Simulation summary

Task: estimate the HSE06 result for orthorhombic Al4 Ba1 Se4 Sr1 Te4 in C222.
Answer: mean atomic volume 31.8 Å³ per atom

Task: estimate the HSE06 result for hexagonal Se6 Sn2 W1 in P-6m2 (lattice fixed to that of WMo<sub>2</sub>Se<sub>6</sub>).
Answer: theoretical electronic band gap 0.00 eV

Task: estimate the HSE06 result for monoclinic C<sub>8</sub>H<sub>32</sub>B<sub>6</sub>CrO<sub>2</sub> in P2<sub>1</sub>/c (remark: not the ground state; doubtful: the run may have ended in a false, metastable or unconverged electronic or spin state).
Answer: net spin moment 0.04 μ_B/atom

Task: estimate the PBEsol result for MnTiF6 in R-3.
Answer: formation energy per atom -3.03 eV atom⁻¹

Q: What does HSE06 give for rhombohedral Bi2 O6 Sr1 Ti1 in R3 (under 12 GPa pressure)?
A: The theoretical electronic band gap is 3.89 eV.

Task: estimate the PBEsol result for monoclinic Ag1 F6 Pt1 in C2/m.
Answer: mean atomic volume 15.0 Å³ per atom

Task: estimate the r2SCAN result for orthorhombic Cd4 S1 Se3 in Pmm2.
Answer: bulk modulus B 54 GPa

Task: estimate the optB88-vdW result for orthorhombic Nb4 Ta5 in Fmmm (uniaxial [010] strain of -2.25%).
Answer: D(E) averaged from about 0.2 eV below to about 0.2 eV above E<sub>F</sub> 1.426 states/eV per atom

Task: estimate the PBEsol result for trigonal In3 Ni2 in P-3m1.
Answer: theoretical electronic band gap 0.00 eV

Q: What does PBEsol give for tetragonal Au1 Fe1 Ga2 Rh4 in P4/mmm?
A: The min. optical phonon freq. at Γ (imag. as negative) is 102.1 cm⁻¹.

Task: estimate the PET-OMat-S (machine-learned potential) result for orthorhombic bismuth niobate in Cmc2<sub>1</sub>.
Answer: mean atomic volume 14.7 Å³ per atom
Experimentally, BiNbO4 (P-1) has a volume of 13.55 Å³/atom (diffraction).

Q: What does r²SCAN50 give for triclinic C<sub>26</sub>H<sub>10</sub>N<sub>4</sub> in P-1 (under 4 GPa pressure) (remark: doubtful: the k-mesh, or the interpolation on it, may be too coarse)?
A: The theoretical minimum vertical band gap is 2.412 eV.

Q: What does r2SCAN give for hexagonal Ca1 H6 Lu1 Na1 in P-6?
A: The formation energy per atom is -0.62 eV atom⁻¹.

Task: estimate the r2SCAN result for tetragonal As4 Mg2 Si1 Sn1 in I-4 (+1% isotropic strain within the (100) plane).
Answer: mean atomic volume 25.7 Å³ per atom

Q: What does HSE06 give for Hf3ZrBi2P2 in P3m1?
A: The D(E) averaged from about 0.2 eV below to about 0.2 eV above E<sub>F</sub> is 0.188 states/eV per atom.

Task: estimate the PET-OMat-S+D3(BJ) (machine-learned potential) result for monoclinic C<sub>10</sub>H<sub>16</sub>N<sub>4</sub>O<sub>4</sub> in P2<sub>1</sub>/c.
Answer: min. optical phonon freq. at Γ (imag. as negative) 26.35 cm⁻¹

Q: What does PBEsol+DMFT give for LaPdPtGe2 in I-4m2 (on the lattice of CaPdPtGe2)?
A: The long-time d-shell moment in the paramagnet (maximum over sites) is 0.013 μ_B, the largest instantaneous d-shell magnetic moment is 0.745 μ_B and the mass enhancement factor is 1.007.

Task: estimate the r2SCAN result for TiNb2Ru4Al in R3m (R3m order with 50% unlike pairs).
Answer: ρ 9.315 g/cc and mean nearest-neighbor separation 2.634 angstrom

Task: estimate the HISS result for MnInF6 in R-3m (remark: doubtful).
Answer: theoretical electronic band gap 0.62 eV

Q: What does PBEsol+DMFT give for tetragonal Cl5 K2 Ni1 in I4mm (lattice fixed to that of Rb<sub>2</sub>NiCl<sub>5</sub>)?
A: The long-time d-shell moment in the paramagnet (maximum over sites) is 1.033 μ_B and the largest instantaneous d-shell magnetic moment is 1.391 μ_B.

Task: estimate the revTPSS result for cubic Al1 Co1 Nb1 Ni1 in F-43m (remark: doubtful: the cell isn't fully relaxed).
Answer: min. optical phonon freq. at Γ (imag. as negative) 153.6 cm⁻¹

Q: What does r2SCAN give for hexagonal Cd1 Hf1 O6 Sc2 in P-6m2?
A: The D(E) averaged from about 0.2 eV below to about 0.2 eV above E<sub>F</sub> is 0.101 states/eV per atom.

Task: estimate the r2SCAN result for hexagonal Al3 Co1 Ir1 Ni1 Zr3 in P-6 (+1.2% isotropic strain within the (0001) plane).
Answer: cell length a 7.089 angstrom, lattice parameter c 3.374 angstrom, ρ 7.514 g/cc, mean nearest-neighbor separation 2.570 angstrom, minimum distance from Zr to its nearest neighbors 2.670 angstrom and distance from zirconium to the furthest atom in its first coordination sphere 3.070 angstrom

Task: estimate the HSE06+D3 result for triclinic C<sub>6</sub>H<sub>7</sub>FO<sub>3</sub> in P1 (under 1 GPa pressure).
Answer: theoretical electronic band gap 6.80 eV

Q: What does r2SCAN give for monoclinic Fe4 Mn1 Ni1 Pt2 in P2/m (Pmmm atomic arrangement)?
A: The cell length a is 3.742 angstrom, the lattice parameter b is 7.391 angstrom, the lattice parameter c is 3.808 angstrom, the ρ is 11.46 g/cc and the mean nearest-neighbor separation is 2.597 angstrom.

Q: What does HSE06 give for triclinic Ni1 Rh1 Ta5 V1 in P1 (P1 atomic arrangement with 58% mixed pairs) (remark: doubtful: it includes the strain energy of another functional's geometry)?
A: The formation energy per atom is -0.21 eV atom⁻¹.

Q: What does SCAN give for trigonal Ba3 Ca1 Ru2 S9 in P-3m1 (remark: doubtful: it includes the strain energy of another functional's geometry)?
A: The formation energy per atom is -1.24 eV atom⁻¹.

Task: estimate the HSE06 result for Co3Pd5 in Pmm2 (remark: doubtful: the cell isn't fully relaxed).
Answer: mean atomic volume 14.2 Å³ per atom

Q: What does PET-MAD-S 1.6+D3(BJ) (machine-learned potential) give for monoclinic Bi2 S1 Sb2 Te5 in P2/m (remark: without LO-TO splitting)?
A: The highest phonon wavenumber at q = 0 (without LO–TO splitting) is 171 cm⁻¹.

Task: estimate the r2SCAN result for Li12As2BiP in Imm2 (-3.6% uniaxial strain along [010], other dimensions held).
Answer: energy difference ΔE with respect to the unstrained lattice 7.601 meV atom⁻¹ and σ (uniaxial, tension positive) -3.753 GPa

Task: estimate the WC result for hexagonal Au2 Cd1 Ga1 in P6<sub>3</sub>/mmc.
Answer: D(E) averaged from about 0.2 eV below to about 0.2 eV above E<sub>F</sub> 0.202 states/eV per atom

Q: What does SevenNet-0 (machine-learned potential) give for rhombohedral Mg2 O6 Sb1 Y1 in R3?
A: The min. optical phonon freq. at Γ (imag. as negative) is 165.9 cm⁻¹.